When SrAuNiBiSb (P4/nmm) is calculated with r2SCAN, the formation energy is -0.5 eV/atom.
We ran PBEsol on ZrTiVN<sub>3</sub> (P3m1) (+2.4% (0001) biaxial strain) and found that its density of states within about 0.2 eV of the Fermi energy is 0.539 states/eV per atom, its strain energy E<sub>s</sub> is 16.01 meV atom⁻¹ and its mean in-plane normal stress in the tension-positive convention is 10.29 GPa.
We ran optB86b-vdW on pyrite-type SiN<sub>2</sub> and found that its conduction-band effective mass is 0.67 m0.
When Y<sub>2</sub>Ru<sub>2</sub>O<sub>7</sub> pyrochlore (-3% (001) biaxial strain) is calculated with PBEsol, the computed bandgap is 0.0 eV.
We ran r2SCAN on MoAg (Pm-3m) and found that its density of states within about 0.2 eV of the Fermi energy is 1.270 states/eV per atom, its ⟨v<sub>F</sub>⟩ is 4.253 10⁵ m/s and its energy per atom referenced to the Pmma structure is 507.6 meV atom⁻¹.
When CuZrF6 (P21/c) is calculated with PBEsol, the volumetric mass density is 4.006 g/cm3, the mean nearest-neighbour (NN) spacing is 1.956 Å, the cell length a is 8.084 Å, the b-axis length is 5.110 Å, the unit-cell parameter c is 5.476 Å and the β angle of the conventional unit cell is 100.0 deg.
We ran SevenNet-l3i5 (machine-learned potential) on Hg<sub>2</sub>Zn<sub>3</sub>Se<sub>2</sub>STe<sub>2</sub> (P1) (P1-ordered, unlike-pair fraction 54%) and found that its formation energy is -0.4 eV/atom.
When chalcopyrite CdSnAs<sub>2</sub> (+0.75% (110) biaxial strain) is calculated with r2SCAN, the 589 nm reflectivity is 37.78 %, the 589 nm refractive index is 3.336, the Im(ñ) at 589 nm is 1.626, the 193 nm refractive index is 1.286 and the Im(ñ) at 193 nm is 2.233. Measurements on unstrained CdSnAs2 (I-42d) find a refractive index of 3.7 (experimental value quoted from a compilation).
We ran r2SCAN on Cd<sub>2</sub>SnGeP<sub>3</sub>As (Cm) and found that its volume per atom is 25 Å³ per atom.
When ScGe2 (C2/m) is calculated with WC (remark: doubtful: it includes the strain energy of another functional's geometry), the formation energy is -0.4 eV/atom.
We ran PET-OMat-S (machine-learned potential) on Cu<sub>2</sub>SiSe<sub>2</sub>Te (Imm2) (remark: without LO-TO splitting) and found that its top zone-centre optical mode is 391 1/cm.
We ran PBEsol on Sc<sub>2</sub>NAs (R-3m) and found that its density of states within about 0.2 eV of the Fermi energy is 0.407 states/eV per atom, its ⟨v<sub>F</sub>⟩ is 4.625 10⁵ m/s, its shear modulus (VRH average) is 52.69 GPa, its E<sub>Hill</sub> is 140.2 GPa, its elastic stiffness coefficient c<sub>11</sub> is 179.8 GPa and its elastic stiffness coefficient c<sub>12</sub> is 100.0 GPa.
When CaCu<sub>2</sub>In (R-3m) is calculated with LDA, the elastic stiffness coefficient c<sub>13</sub> is 25.09 GPa, the elastic stiffness coefficient c<sub>33</sub> is 36.87 GPa, the elastic stiffness coefficient c<sub>44</sub> is 22.47 GPa, the Poisson's ratio (Hill) is 0.270, the polycrystalline longitudinal sound velocity is 3.803 km s⁻¹ and the transverse sound velocity v<sub>t</sub> of the polycrystalline aggregate is 2.136 km s⁻¹.
We ran PBEsol on Ti<sub>2</sub>Co<sub>3</sub>Ir (R-3m) (+2.25% [11-20]/[0001] shear strain) and found that its density of states within about 0.2 eV of the Fermi energy is 1.375 states/eV per atom, its strain energy E<sub>s</sub> is 2.371 meV atom⁻¹ and its shear stress τ is 2.662 GPa.
We ran AM05 on OsRhPtNi (Pmmm) and found that its volume per atom is 13 Å³ per atom.
We ran HSE06 on BeZnSeTe (I-4m2) and found that its conduction-band effective mass is 0.20 m0.
We ran r2SCAN on Si5C2Sn3 (Cm) (at 5 GPa) and found that its volume per atom is 18 Å³ per atom.
We ran HSE06 on K<sub>3</sub>NaNb<sub>4</sub>O<sub>12</sub> (Im-3m) (-3.6% biaxial strain in (111), no Poisson relaxation) and found that its computed minimum direct energy gap is 3.024 eV.
When Mg2GeSn3O6 (Cm) is calculated with HSE06, the computed bandgap is 2.1 eV.
When C<sub>2</sub>H<sub>9</sub>N<sub>4</sub>O<sub>4</sub>As (Cc) is calculated with HSE06+BSE, the lowest direct exciton binding energy is 2.617 eV, the lowest bright exciton energy is 4.723 eV and the index of refraction n at a wavelength of 589 nm accounting for electron-hole attraction is 1.750.
We ran r²SCAN+D3(BJ) on P (Pa-3) and found that its volume per atom is 35 Å³ per atom. As measured, P (Cmce) has a volume of 19.03 Å³/atom (293 K, diffraction).
We ran HSE06 on Hf4C2GeZn (P-6m2) and found that its volume per atom is 16 Å³ per atom.
When PdAuSn<sub>6</sub> (R-3) is calculated with r2SCAN, the cell length a is 6.619 Å, the unit-cell parameter c is 15.71 Å, the volumetric mass density is 8.488 g/cm3 and the mean nearest-neighbour (NN) spacing is 2.699 Å.
When Hf<sub>4</sub>PtPd (P4/mmm) (+1.5% (001) biaxial strain) is calculated with PBEsol, the density of states within about 0.2 eV of the Fermi energy is 0.512 states/eV per atom, the strain energy E<sub>s</sub> is 5.003 meV atom⁻¹ and the mean in-plane normal stress in the tension-positive convention is 3.076 GPa.
We ran optB88-vdW on Ca<sub>2</sub>Pt<sub>2</sub>Zn (Immm) (remark: doubtful: it includes the strain energy of another functional's geometry) and found that its formation energy is -1.0 eV/atom.
We ran PBEsol on AgAlSe<sub>2</sub> (R3m) and found that its density of states within about 0.2 eV of the Fermi energy is 0.143 states/eV per atom.
We ran r2SCAN on Mo<sub>2</sub>As<sub>3</sub> (C2/m) (-1.6% (001) biaxial strain) and found that its cell length a is 13.19 Å, its b-axis length is 3.221 Å, its unit-cell parameter c is 9.646 Å, its volumetric mass density is 8.132 g/cm3, its mean nearest-neighbour (NN) spacing is 2.497 Å and its minimum first-shell distance around Mo is 2.488 Å. When Mo2As3 (C2/m) is measured, b = 3.235, c = 9.643 Å (quoted from ICSD 43184, on the paper's own axes).
We ran r2SCAN on Ru5Mn3 (I4/mmm) (remark: not the ground state; doubtful) and found that its compression modulus is 192 GPa.
We ran r2SCAN on Cs<sub>2</sub>K<sub>3</sub>AuO<sub>2</sub>Te (P-4m2) and found that its conduction-band effective mass is 1.09 m0.
When AuSn4P2 (C2/m) is calculated with PBEsol, the density of states within about 0.2 eV of the Fermi energy is 0.330 states/eV per atom.
When C<sub>6</sub>H<sub>5</sub>N<sub>3</sub>OS (P2<sub>1</sub>) (under 6 GPa pressure) is calculated with r²SCAN+D3(BJ), the volume per atom is 8 Å³ per atom. As measured, C6H5N3OS (P21) at ambient pressure has a volume of 10.86 Å³/atom (diffraction).
We ran r2SCAN on MnBO<sub>3</sub> (R-3c) and found that its volume per atom is 9 Å³ per atom.